Computed values

Within SevenNet-0 (machine-learned potential), Cd5Zn2Se2Te5 in R3m (+2.4% uniaxial strain along [0001]) is found to have an atomic volume of 32.7 Å3/atom. Within r2SCAN, WMn2Ge in P4/mmm is found to have an atomic volume of 12.6 Å3/atom. Experimentally, unstrained Nb3Pt (Pm-3n) has a volume of 16.96 Å³/atom (diffraction). Within HSE06, A15 Nb3Pt (under biaxial strain of -1% in the (110) plane) is found to have an atomic volume of 16.9 Å3/atom. Within r2SCAN+rVV10, Ru4Co5 in I4/mmm is found to have an atomic volume of 12.2 Å3/atom. Experiment gives unstrained UAu2Sn (Fm-3m) a volume of 21.10 Å³/atom (diffraction). Within PBEsol, UAu2Sn in R-3m (+0.75% uniaxial strain along [1-100]) is found to have an atomic volume of 20.9 Å3/atom. Within PET-OMat-S (machine-learned potential), La2PdPtGa4Al8 in I4/mmm is found to have an atomic volume of 19.3 Å3/atom. Within PET-OMAD-S (machine-learned potential), SrCa2In2As4 in P-1 (P-1 order) is found to have an atomic volume of 27.9 Å3/atom. InGaSbAs in Cm (at 2 GPa) was studied in SevenNet-l3i5 (machine-learned potential), where its atomic volume equals 28.6 Å3/atom. NiCu5 in Cmmm (pressure: 10 GPa) was studied in vdW-DF2, where its atomic volume equals 12.0 Å3/atom. Within r2SCAN, Ag2ZnGa2S5 in Cm is found to have an atomic volume of 21.1 Å3/atom. ScGeSbSe4 in R3m (under biaxial strain of +0.8% in the (0001) plane) was studied in r2SCAN+rVV10, where its atomic volume equals 25.3 Å3/atom. double perovskite Sr2CoNbO6 in Fm-3m was studied in r2SCAN, where its atomic volume equals 11.7 Å3/atom.